{"formula": "hexagonal CdSe", "xc": "PET-OMat-S (machine-learned potential)", "volume per atom [Å³ per atom]": 29.9, "lab value": "volume 28.05 Å³/atom (diffraction)"}
{"formula": "Fe2ScLuO6", "sg": "P1", "xc": "PBE+U", "volume per atom [Å³ per atom]": 11.8}
{"formula": "Pb2ScNbO6", "sg": "P4/mmm", "xc": "GGA-PBEsol", "volume per atom [Å³ per atom]": 13.3}
{"formula": "Pt5Co4Fe3", "sg": "Pmmm", "xc": "EAM (force field)", "volume per atom [Å³ per atom]": 12.5}